Simulation summary

formula & symmetry & system & measured & functional & remark & result \\
\hline
AgAuSn$_4$ & #123 & - & - & DFT-HSE06 & - & mean density of states in a window of roughly ±0.2 eV centred on E$_F$ 0.420 states/eV per atom \\
Hg$_3$Zn$_3$S$_2$Te$_4$ & #156 & - & - & DFT-PBEsol & - & softest optical mode frequency at q = 0 (negative if unstable) 15.34 cm⁻¹ \\
CrTiSiC$_3$ & #156 & - & - & DFT-r2SCAN & - & mass density 3.932 g/cm^3; mean nearest-neighbour (NN) spacing 1.928 Å; unit-cell parameter a 3.166 Å; c 7.975 Å; ⟨d$_{NN}$⟩ (Cr site, 4-fold coordination) 1.944 Å \\
In2Al3As4Sb & R3m & - & - & PET-OMAD-S (machine-learned potential) & - & incompressibility 57 GPa \\
rock salt SrO & #225 & (001) biaxial strain, ε = -0.8% & unstrained SrO (Fm-3m): volume 17.01 Å³/atom (diffraction) & rigid-ion Morse (force field) & - & V/N 16.8 Å3/atom \\
K2AcLaO4 & P2/m & - & - & DD-r²SCANH & - & calculated E$_g$^dir 6.320 eV \\
AlBNP & #26 & (100) biaxial strain, ε = +3% & - & PET-OMat-S+D3(BJ) (machine-learned potential) & - & isotropic average of the lattice thermal conductivity tensor at 300 K 59.12 W/(m·K); isotropic average of the lattice thermal conductivity tensor at 300 K in the absence of isotopic disorder 59.81 W/(m·K) \\
Cd$_5$ZnSe$_2$Te$_4$ & #156 & - & - & vdW-DF-C09 & - & E$_f$ -0.30 eV/atom \\
W2TiSi2C5 & R3m & +2% uniaxial strain along [0001] & - & DFT-HSE06 & - & calculated band gap E$_g$ 0.00 eV \\
ScTi3Ag4 & I4mm & - & - & MACE-MPA-0 (machine-learned potential) & without LO-TO splitting & highest optical phonon frequency at Γ 260 cm⁻¹ \\
CaLa$_2$AuAl$_3$Ge$_2$ & #38 & - & - & DFT-HSE06 & - & E$_f$ -0.73 eV/atom \\
Li$_3$SbSe$_4$ & #121 & - & - & DFT-PBEsol & - & softest optical mode frequency at q = 0 (negative if unstable) 46.03 cm⁻¹; ε$_∞$ (isotropic average) 6.006; n$_{avg}$ (long-wavelength limit, mean over directions) 2.451 \\
Co3PtMn4 & Im-3m & - & - & PET-OMat-S (machine-learned potential) & - & V/N 12.6 Å3/atom \\
SnGe$_3$ & #156 & - & - & DFT-r2SCAN & - & unit-cell parameter a 4.162 Å; c 6.882 Å; mass density 5.415 g/cm^3; mean nearest-neighbour (NN) spacing 2.515 Å; minimum first-shell distance around Sn 2.592 Å; longest Sn–neighbour distance in the first coordination sphere 2.661 Å \\
PbCd$_2$STe$_2$ & #156 & - & - & DFT (LDA) & - & V/N 31.5 Å3/atom \\
ZrTiPd$_2$Cu$_2$In$_2$ & #115 & - & - & AM05 & - & E$_f$ -0.45 eV/atom \\
Sc$_3$AlO & #65 & - & - & MACE-MPA-0 (machine-learned potential) & without LO-TO splitting & highest optical phonon frequency at Γ 432 cm⁻¹ \\
rhombohedral AgMnF6 & R-3 & same cell size and shape as ReAgF6 & - & MACE-MPA-0 (machine-learned potential) & without LO-TO splitting & highest optical phonon frequency at Γ 466 cm⁻¹ \\
TaNb3AsN3 & Pmm2 & - & - & DFT-PBEsol & - & E$_f$ -0.92 eV/atom \\
Zr$_4$CSb$_2$P & #164 & - & - & DFT-PBEsol & - & E$_f$ -1.00 eV/atom \\
InGa$_2$Al$_3$Sb$_6$ & #156 & at p = 3 GPa & - & DFT-HSE06 & - & V/N 28.6 Å3/atom \\
Zn$_3$Cu & #139 & in the Au$_3$Cu lattice & - & DFT-HSE06 & without LO-TO splitting & highest optical phonon frequency at Γ 127 cm⁻¹ \\
NbRh$_3$In$_2$ & #123 & - & - & MS-PBEl & - & V/N 16.2 Å3/atom \\
VWCN & Pm & - & - & DFT-PBEsol & - & V/N 9.4 Å3/atom \\
SrCaAu$_2$Sb$_2$ & #8 & - & - & DFT-PBEsol & - & V/N 26.6 Å3/atom \\
Sr$_2$PtAu$_3$ & #166 & - & - & SCAN+rVV10 & - & mean density of states in a window of roughly ±0.2 eV centred on E$_F$ 0.470 states/eV per atom \\
NbW$_2$C$_2$N & #38 & - & - & DFT (LDA) & - & mean density of states in a window of roughly ±0.2 eV centred on E$_F$ 0.144 states/eV per atom \\
Li$_2$BrClF$_8$ & #81 & - & - & DFT-PBEsol & doubtful & hole eff. mass (directional harmonic avg.) 7.393 m₀ \\
AgC$_2$N$_3$ & #62 & -2% strain applied along the [001] axis & - & DFT-PBEsol & doubtful: the cell isn't fully relaxed & softest optical mode frequency at q = 0 (negative if unstable) -31.23 cm⁻¹; ε$_∞$ (isotropic average) 3.687; n$_{avg}$ (long-wavelength limit, mean over directions) 1.920 \\
MgCd$_7$SSe$_7$ & #156 & - & - & DFT-PBEsol & - & conduction-band effective mass 0.08 m₀ \\
Pb$_5$S$_2$Se$_3$ & #139 & (001) biaxial strain, ε = -1.5% & - & DSH+SOC & doubtful: the gap is so narrow that the bands may be crossed or inverted & calculated E$_g$^dir 0.105 eV \\
LaScNi$_2$Sn$_2$ & #164 & at p = 2 GPa & - & DFT-PBEsol & without LO-TO splitting & highest optical phonon frequency at Γ 236 cm⁻¹ \\